PtSbAs [P21/c], (001) surface, 9.4 Å film
functional: DFT-PBEsol
density of electronic states g(E) within roughly 0.2 eV on either side of the Fermi level: 0.263 states/eV per atom

RhPd4 [R-3m], (10-11) surface, 9.4 Å film
functional: DFT-PBEsol
density of electronic states g(E) within roughly 0.2 eV on either side of the Fermi level: 2.005 states/eV per atom

Ta12IrRh3 [Fm-3]
functional: OFR2
density of electronic states g(E) within roughly 0.4 eV on either side of the Fermi level: 0.618 states/eV per atom

gamma-molybdenum monocarbide [P-6m2], Sr at the Mo position (SrMo), substituted fraction x = 1/18
functional: DFT-PBEsol
density of electronic states g(E) within roughly 0.4 eV on either side of the Fermi level: 0.390 states/eV per atom

SrRuPF(100) [P4/nmm], 6.0 Å slab
functional: DFT-PBEsol
work function: 3.65 eV

zircon-type scandium vanadate, Y at the vanadium position (Y_V), substituted fraction x = 1/6
functional: DFT (LDA)
remark: doubtful: it includes the strain energy of another functional's geometry
substitution energy: 2.94 eV

tellurium (Te) [P3_121], substitutional Be dopant (BeTe), 3.7% Be doping
functional: DFT-PBEsol
remark: doubtful: the k-mesh, or the interpolation on it, may be too coarse
calculated HOMO-LUMO energy gap ΔEHL: 0.000 eV

PdAgZnIn [F-43m]
functional: DFT-PBEsol
density of electronic states g(E) within roughly 0.4 eV on either side of the Fermi level: 0.294 states/eV per atom

PuCu2Si2(100) [I4/mmm], 3.9 Å slab
functional: DFT-r2SCAN
remark: not the ground state
net magnetic moment μ: 1.06 μ_B/atom

CaPd12 [P6/mmm]
functional: DFT-HSE06
C33: 160.8 GPa
C44: 29.62 GPa
νH: 0.395

ScAg3Zn2 [P6_3/mmc]
functional: r2SCAN+D3(BJ)-ATM
heat of formation: -0.15 eV/atom

Ta3W3Al2 [R32]
functional: DFT-PBEsol
density of electronic states g(E) within roughly 0.4 eV on either side of the Fermi level: 0.875 states/eV per atom

MgSc3Fe2(110) [P4/mmm], 8.8 Å slab
functional: PET-OMat-S (machine-learned potential)
E_surf: 1.31 J/m²

Sr3Pd7Al2 [R-3m]
functional: r2SCAN+SOC
calculated energy gap: 0.00 eV

ScPd2Ni [P4/mmm], Cu at the Ni position (CuNi), 25% Cu doping
functional: DFT-PBEsol
density of electronic states g(E) within roughly 0.4 eV on either side of the Fermi level: 0.788 states/eV per atom
spin polarisation near the Fermi level: -14.19 %
total spin moment per cell: 0.617 Bohr magnetons
maximum site-projected spin moment: 0.203 Bohr magnetons

TiRu3Al2 [P4/mmm]
functional: SevenNet-l3i5 (machine-learned potential)
V/N: 14.1 Å^3/atom

Ti5Ge [Cmmm]
functional: HISS
density of electronic states g(E) within roughly 0.2 eV on either side of the Fermi level: 0.528 states/eV per atom

baddeleyite (zirconia), Mo at the Zr position (MoZr), substituted fraction x = 1/8
functional: DFT-HSE06
remark: doubtful
calculated widest gap in the density of states around EF: 3.044 eV
experiment: undoped ZrO2 (P21/c): band gap = 5.5 eV

SnZn2Sb2(100) [I4cm], 8.3 Å slab
functional: BLYP
work function: 4.41 eV

Ti5S4 [I4/m], Se at the S position (SeS), substituted fraction x = 1/12
functional: DFT-PBEsol
density of electronic states g(E) within roughly 0.4 eV on either side of the Fermi level: 0.730 states/eV per atom

V3W4C2N5 [P3m1]
functional: DFT-r2SCAN
density of electronic states g(E) within roughly 0.4 eV on either side of the Fermi level: 0.301 states/eV per atom

Hf2PtS5Se [P3m1], Te at the Se position (TeSe), substituted fraction x = 1/4
functional: rev-vdW-DF2
calculated HOMO-LUMO energy gap ΔEHL: 0.083 eV

CaCo3V4O12 [Im-3], neutral Co on the vanadium site (Co_V), supercell size: 40 atoms
functional: r2SCAN+rVV10
remark: doubtful: the run may have ended in a false, metastable or unconverged electronic or spin state
density of electronic states g(E) within roughly 0.4 eV on either side of the Fermi level: 0.392 states/eV per atom
spin polarisation near the Fermi level: 55.51 %
total spin moment per cell: 25.64 Bohr magnetons

Ag4Al5(100) [I4/mmm], 8.6 Å slab
functional: DFT-PBEsol
remark: doubtful
density of electronic states g(E) within roughly 0.2 eV on either side of the Fermi level: 0.339 states/eV per atom

Ta4W4Mo3 [C2/m]
functional: MACE-MPA-0 (machine-learned potential)
heat of formation: -0.09 eV/atom

TiFe3Al2 [P4/mmm]
functional: DFT-r2SCAN
density of electronic states g(E) within roughly 0.2 eV on either side of the Fermi level: 0.550 states/eV per atom
spin polarisation near the Fermi level: -50.71 %
maximum site-projected spin moment: 1.916 Bohr magnetons

MgAg2Cu(100) [I4/mmm], 4.0 Å slab
functional: r2SCAN+D3(BJ)
E_surf: 1.34 J/m²

Pb4Cd2O4Br3Cl [P1]
functional: DFT-HSE06
remark: doubtful: it includes the strain energy of another functional's geometry
enthalpy of mixing ΔH_mix from the C2/m end members Pb2CdO2Cl2 and Pb2CdO2Br2: 0.837 meV atom⁻¹

Sc4IrCu2Al [R-3m]
functional: DFT-r2SCAN
density of electronic states g(E) within roughly 0.2 eV on either side of the Fermi level: 0.557 states/eV per atom

ordered Mg0.5Zn0.5O [P6_3mc], neutral missing O atom (VO) (next to 1 Mg and 3 Zn), supercell size: 32 atoms, reference: pure elements
functional: DFT-PBEsol
E_f: 4.38 eV

MgCdZn3Te5, thin film exposing the (010) face, thickness: approx. 9 Å, indexing: ordered cell, substitution: O for outermost Te
functional: DFT-r2SCAN
calculated energy gap: 1.46 eV

Rb2MnI6 [Fm-3m], neutral interstitial Rb (Rb_i), supercell size: 36 atoms, reference: pure elements
functional: DFT-PBEsol
E_f: -1.70 eV